First-principles data

When Mg1 Rh2 W1 (P4/mmm) is calculated with HSE06 (remark: doubtful: it includes the strain energy of another functional's geometry), the energy of formation is -0.41 eV/atom.
We ran PBEsol on Ge1 O4 Zr1 (Cmmm) (uniaxial [100] strain of -0.75%) and found that its calculated smallest direct gap is 1.396 eV.
We ran SCAN on Al1 S2 Tl1 (C2/c) (remark: doubtful: it includes the strain energy of another functional's geometry) and found that its energy of formation is -1.04 eV/atom.
We ran MS-PBEl on Cu1 Mo1 (P2₁/m) (remark: doubtful: it includes the strain energy of another functional's geometry) and found that its energy of formation is 0.18 eV/atom.
When Al3 Co1 Ge2 Sc3 (P6̄2m) (+1.5% biaxial (101̄0) strain at constant perpendicular cell length) is calculated with r2SCAN (remark: without LO-TO splitting), the top optical phonon is 378 cm-1.
When La2NiCu (Amm2) is calculated with r2SCAN, the density of states within about 0.2 eV of the Fermi level is 0.936 states/eV per atom, the mean Fermi velocity is 3.331 10⁵ m/s, the Drude plasma energy (mean over directions) is 3.843 eV and the resistivity times mean free path, ρλ (mean over directions) is 13.03 10⁻¹⁶ Ω m².
We ran r²SCAN+D3(BJ) on Ga1 In1 Se2 (P3m1) (strained +3% in shear between [112̄0] and [0001]) (remark: without LO-TO splitting) and found that its top optical phonon is 270 cm-1.
We ran HSE06 on ScRhTe (F-43m) and found that its volume is 20.4 Å³/atom.
When As1 Ga1 In3 P1 Sb2 (Cm) is calculated with LDA, the volume is 28.3 Å³/atom.
We ran r2SCAN on Al3 As1 N1 P1 (Imm2) (under an applied pressure of 7.5 GPa) and found that its lattice constant a is 3.620 Å, its lattice constant b is 3.623 Å, its lattice constant c is 14.66 Å, its density is 3.468 g/cm³, its mean distance to the nearest neighbour is 2.137 Å and its shortest distance from As to its first shell of neighbours is 2.335 Å.
We ran r2SCAN on Co3 Mn4 Ni1 (P4/mmm) and found that its volume is 11.7 Å³/atom.
When Cd3 Te4 Zn1 (Pmm2) is calculated with PBEsol, the mean electron mass is 0.06 m_e.
We ran HSE06 on Ag1 In2 Li1 Se4 (I4̄) and found that its volume is 27.3 Å³/atom.
We ran r2SCAN on Al3 P1 Sb2 (I4̄m2) (under an applied pressure of 1.5 GPa) and found that its calculated band gap is 1.18 eV.
When Ca1 Mg1 Te2 (R3̄m) is calculated with LDA, the bulk modulus is 49 GPa.
We ran r2SCAN on Fr2 H6 K3 Rb1 (Cm) and found that its volume is 27.1 Å³/atom.
We ran r2SCAN on Ru1 Si1 (C2/m) and found that its calculated band gap is 0.00 eV. When Ru1 Si1 (P213) is measured, the band gap is 0.31 eV (activated resistivity).
When SiBr2Cl (C2/m) is calculated with GW (G0W0 from HSE06), the calculated smallest direct gap is 7.318 eV.
We ran HSE06 on Ba2 Cd1 O6 Zn3 (C2) and found that its calculated band gap is 2.67 eV.
We ran PBEsol on Al1 Au1 Se2 (P4₂/m) and found that its static permittivity is 7.4.
When Cd3 Mg1 S2 Te2 (Cm) is calculated with PBEsol, the bulk modulus is 48 GPa.
When Se4 Ta3 V3 (Amm2) is calculated with LDA (remark: doubtful: it includes the strain energy of another functional's geometry), the energy of mixing from Ta3Se2 and V3Se2 in the I4/mmm structure is 29.79 meV/atom.
We ran PET-OMat-S (machine-learned potential) on antiperovskite Sc₃InN (uniaxial [110] strain of -2.4%) and found that its energy relative to the unstrained cell is 6.788 meV/atom and its uniaxial stress, positive in tension is -5.177 GPa.
We ran PBEsol on Be2 S5 Se1 Zn4 (P3m1) and found that its bulk modulus is 80 GPa.
We ran r²SCAN+rVV10 on Hf1 Pt1 Re1 Se6 (P3m1) (at the lattice parameters of HfZrPtSe₆) and found that its density of states within about 0.2 eV of the Fermi level is 0.177 states/eV per atom, its spin polarisation near the Fermi level is -12.53 % and its largest spin moment on one atom is 2.189 μB.
We ran r2SCAN on Bi2 Ca2 O7 (C2/m) (at the lattice parameters of Ca₂V₂O₇) and found that its mean distance to the nearest neighbour is 1.998 Å and its mean distance from the Bi site to its 4 nearest neighbours is 1.970 Å.
When Ag2 In2 S1 Se4 Zn1 (Cm) is calculated with r2SCAN, the volume is 26.2 Å³/atom.
We ran PBEsol on Mo1 Nb2 Ta1 (Immm) and found that its bulk modulus is 212 GPa.
We ran PBEsol on As2 Ge1 Mg1 O8 (C2/m) and found that its static permittivity is 10.1.
We ran PBEsol+D3(BJ) on Ba1 Hf1 O8 Sb2 (P3̄m1) (remark: without LO-TO splitting) and found that its top optical phonon is 923 cm-1.
When Bi2Te3-type In₂Te₃ (R3̄m) (uniaxial [0001] strain of -1.2%) is calculated with HSE06+D3(BJ), the calculated band gap is 0.00 eV. When unstrained In2Te3 (F-43m) is measured, the band gap is 1.0 eV (298 K).
We ran PBEsol on chalcopyrite ZnSiP₂ (I4̄2d) (under uniaxial strain of +1.6% in the [100] direction, other dimensions fixed) and found that its energy relative to the unstrained cell is 2.013 meV/atom and its uniaxial stress, positive in tension is 2.263 GPa.